Relaxed structures from a DFT study of Cr on Zn's site in ZnS (F-43m)

They can include metastable forms and reference structures, such as a clean host or a free molecule. Learned potentials proposed many of the starting structures, and made any amorphous part.

A periodic cell (CrS27Zn26, charge +4), relaxed in DD-RSH-CAM with forces of up to 0.25 eV/Å left:
54
Lattice="-8.0852 0 8.0852 0 8.0852 8.0852 -8.0852 8.0852 0" pbc="T T T"
Zn -2.842 2.841 0.149
Zn -5.309 5.311 0.117
Zn -5.387 2.703 2.7
Zn -2.703 5.38 2.706
Zn -2.788 0.117 2.791
Zn -0.139 2.825 2.826
Zn -7.968 5.308 2.781
Zn -5.274 7.953 2.811
S -4.039 4.029 4.045
S -6.748 6.748 4.067
S -9.411 9.406 4.064
Zn -7.939 2.835 5.25
Zn -5.292 0.117 5.294
Zn -0.117 5.307 5.304
Zn -2.833 7.943 5.253
Zn -2.695 2.702 5.39
Zn -10.757 5.422 5.412
Zn -5.38 5.38 5.381
Zn -8.077 8.083 5.445
Zn -5.42 10.764 5.416
S -9.432 6.739 6.738
S -6.739 9.432 6.739
S -6.758 4.058 6.761
S -4.064 6.75 6.753
S -12.106 9.406 6.759
S -9.413 12.106 6.757
Zn -5.259 2.823 7.947
Zn -2.779 5.307 7.969
Zn -8.085 5.454 8.085
Zn -10.724 8.082 8.093
Zn -5.447 8.086 8.079
Zn -8.083 10.733 8.088
Cr -8.076 16.129 8.093
S -14.994 9.261 9.256
S -9.302 14.957 9.301
S -9.41 4.059 9.411
S -12.104 6.748 9.422
S -6.737 6.739 9.433
S -9.431 9.432 9.432
S -4.061 9.406 9.414
S -6.752 12.106 9.418
S -12.119 12.138 9.459
Zn -8.091 8.085 10.723
Zn -5.412 5.42 10.757
Zn -10.753 10.764 10.751
S -9.417 6.751 12.106
S -6.756 9.406 12.109
S -12.133 9.474 12.123
S -14.796 12.138 12.135
S -9.462 12.138 12.119
S -12.126 14.802 12.127
S -12.14 12.142 14.793
S -9.242 9.244 15.018
S -14.951 14.957 14.955

A periodic cell (CrS27Zn26, charge -2), relaxed in DD-RSH-CAM with forces of up to 0.10 eV/Å left:
54
Lattice="-8.0852 0 8.0852 0 8.0852 8.0852 -8.0852 8.0852 0" pbc="T T T"
Zn -2.659 2.662 0.013
S -4.025 4.027 4.043
S -6.736 6.719 4.016
S -9.415 9.425 4.03
Zn -8.044 2.652 5.42
Zn -5.392 5.393 5.383
Zn -2.68 7.997 5.389
Zn -8.065 8.082 5.373
Zn -10.762 10.75 5.397
S -6.715 4.046 6.739
S -9.426 6.743 6.731
S -12.129 9.421 6.739
S -6.713 9.432 6.723
S -9.421 12.112 6.731
S -4.042 6.695 6.753
Zn -8.084 5.384 8.073
Zn -10.784 8.085 8.089
Zn -5.376 8.077 8.079
Zn -13.512 10.744 8.11
Zn -8.075 10.778 8.082
Zn -10.714 13.494 8.122
S -9.418 4.039 9.441
S -12.143 6.723 9.419
S -6.725 6.727 9.43
S -14.816 9.39 9.427
S -9.434 9.432 9.444
S -4.032 9.407 9.442
S -12.122 12.115 9.425
S -6.727 12.114 9.434
S -9.366 14.868 9.371
Zn -16.126 10.744 10.735
Zn -8.124 13.483 10.724
Zn -10.721 16.128 10.738
Zn -10.775 5.394 10.76
Zn -13.48 8.098 10.768
Zn -8.076 8.077 10.778
Zn -10.767 10.801 10.81
Zn -5.378 10.759 10.772
Zn -13.454 13.47 10.785
S -9.403 6.694 12.11
S -12.106 9.415 12.132
S -6.711 9.408 12.112
S -14.812 12.114 12.116
S -12.108 14.831 12.132
S -9.396 12.117 12.152
Zn -13.433 10.797 13.471
Zn -10.764 13.447 13.476
Zn -16.116 13.493 13.521
Zn -13.513 16.131 13.515
S -9.545 9.477 14.696
S -12.098 12.123 14.843
S -14.87 14.865 14.868
Cr -8.205 8.267 16.026
Zn -13.526 13.483 16.121

A periodic cell (CrS27Zn26, charge -2, net moment 4 μB), relaxed in DD-RSH-CAM:
54
Lattice="-8.0852 0 8.0852 0 8.0852 8.0852 -8.0852 8.0852 0" pbc="T T T"
S -4.032 4.026 4.039
S -6.723 6.719 4.035
S -9.42 9.42 4.037
Zn -5.385 5.379 5.389
Zn -8.068 8.077 5.379
Zn -10.767 10.767 5.387
S -6.728 4.022 6.732
S -9.42 6.729 6.736
S -4.028 6.717 6.729
S -12.119 9.421 6.735
S -6.723 9.421 6.736
S -9.424 12.118 6.731
Cr -8.114 0.083 8.038
Zn -8.075 5.375 8.08
Zn -10.777 8.077 8.087
Zn -5.369 8.073 8.077
Zn -13.476 10.764 8.1
Zn -8.073 10.781 8.082
Zn -10.754 13.481 8.099
S -9.424 4.023 9.426
S -12.122 6.718 9.432
S -6.729 6.728 9.427
S -9.42 9.421 9.432
S -4.027 9.421 9.426
S -12.116 12.12 9.425
S -6.721 12.116 9.434
S -14.768 9.466 9.474
S -9.45 14.788 9.45
Zn -10.767 5.379 10.77
Zn -13.48 8.088 10.761
Zn -8.078 8.074 10.786
Zn -16.142 10.765 10.765
Zn -10.772 10.782 10.785
Zn -5.381 10.762 10.775
Zn -13.459 13.469 10.781
Zn -8.09 13.489 10.752
Zn -10.752 16.147 10.759
S -9.426 6.717 12.126
S -12.132 9.421 12.11
S -6.728 9.42 12.128
S -14.814 12.12 12.122
S -9.414 12.133 12.113
S -12.114 14.822 12.126
Zn -10.784 8.078 13.456
Zn -13.456 10.782 13.468
Zn -8.09 10.771 13.47
Zn -16.142 13.48 13.483
Zn -10.771 13.463 13.47
Zn -13.481 16.146 13.487
S -9.517 9.494 14.724
S -12.129 12.133 14.827
S -14.791 14.787 14.787
Zn -10.771 10.772 16.149
Zn -13.491 13.489 16.15

A periodic cell (CrS27Zn26, charge +4, net moment 2 μB), relaxed in DD-RSH-CAM:
54
Lattice="-8.0852 0 8.0852 0 8.0852 8.0852 -8.0852 8.0852 0" pbc="T T T"
Zn -5.35 5.361 0.048
Zn -2.721 2.725 0.056
Zn -2.74 0.056 2.739
Zn -5.384 2.71 2.701
Zn -0.057 2.728 2.727
Zn -8.038 5.361 2.734
Zn -5.368 8.062 2.717
S -4.04 4.05 4.044
S -6.745 6.741 4.05
S -9.434 9.428 4.052
Zn -5.346 0.057 5.346
Zn -8.028 2.726 5.363
Zn -2.7 2.707 5.387
Zn -10.776 5.4 5.392
Zn -5.39 5.403 5.389
Zn -0.05 5.359 5.351
Zn -8.097 8.11 5.4
Zn -2.714 8.059 5.372
Zn -5.397 10.793 5.396
S -6.742 4.051 6.74
S -9.434 6.72 6.735
S -4.052 6.742 6.743
S -12.117 9.426 6.737
S -6.741 9.415 6.742
S -9.429 12.116 6.739
Zn -5.36 2.728 8.026
Zn -2.736 5.359 8.033
Zn -8.085 5.416 8.086
Zn -10.767 8.109 8.072
Zn -5.402 8.107 8.098
Zn -8.086 10.797 8.085
Cr -8.079 16.133 8.09
S -9.429 4.05 9.431
S -12.119 6.742 9.427
S -6.734 6.72 9.435
S -14.895 9.371 9.358
S -9.428 9.416 9.431
S -4.054 9.429 9.435
S -12.13 12.111 9.433
S -6.74 12.115 9.432
S -9.387 14.873 9.384
Zn -10.779 5.404 10.78
Zn -5.394 5.399 10.778
Zn -8.073 8.107 10.77
Zn -10.773 10.794 10.774
S -9.426 6.742 12.121
S -12.126 9.421 12.13
S -6.736 9.428 12.117
S -14.821 12.112 12.127
S -9.432 12.108 12.132
S -12.128 14.804 12.129
S -12.125 12.108 14.823
S -9.352 9.363 14.904
S -14.869 14.874 14.87

A periodic cell (CrS27Zn26, charge -2, net moment 6 μB), relaxed in DD-RSH-CAM with forces of up to 0.12 eV/Å left:
54
Lattice="-8.0852 0 8.0852 0 8.0852 8.0852 -8.0852 8.0852 0" pbc="T T T"
Zn -5.388 2.692 2.696
S -4.041 4.037 4.043
S -6.733 6.729 4.041
S -9.432 9.431 4.043
Zn -5.392 5.392 5.392
Zn -8.08 8.086 5.383
Zn -10.78 10.777 5.389
S -6.734 4.038 6.736
S -9.433 6.735 6.737
S -4.039 6.728 6.735
S -12.127 9.431 6.738
S -6.736 9.434 6.738
S -9.437 12.124 6.732
Cr -8.087 0.035 8.088
Zn -8.085 5.385 8.085
Zn -10.787 8.086 8.089
Zn -5.382 8.086 8.081
Zn -13.479 10.779 8.101
Zn -8.085 10.793 8.085
Zn -10.771 13.485 8.098
S -9.434 4.037 9.436
S -12.129 6.729 9.437
S -6.736 6.736 9.433
S -9.433 9.434 9.434
S -4.041 9.431 9.433
S -12.126 12.131 9.429
S -6.731 12.123 9.439
S -14.755 9.491 9.501
S -9.483 14.769 9.486
Zn -10.778 5.391 10.778
Zn -13.474 8.099 10.782
Zn -8.089 8.086 10.788
Zn -16.154 10.779 10.777
Zn -10.785 10.793 10.787
Zn -13.471 13.475 10.785
Zn -8.097 13.484 10.773
Zn -10.772 16.159 10.773
S -9.436 6.728 12.13
S -12.126 9.435 12.128
S -6.736 9.431 12.128
S -14.825 12.132 12.131
S -9.427 12.131 12.127
S -12.128 14.827 12.129
Zn -10.78 8.1 13.475
Zn -13.468 10.792 13.47
Zn -8.101 10.778 13.479
Zn -16.157 13.486 13.484
Zn -10.785 13.473 13.47
Zn -13.485 16.159 13.483
S -9.498 9.49 14.757
S -12.129 12.132 14.827
S -14.772 14.77 14.773
Zn -10.776 10.778 16.153
Zn -13.484 13.485 16.158
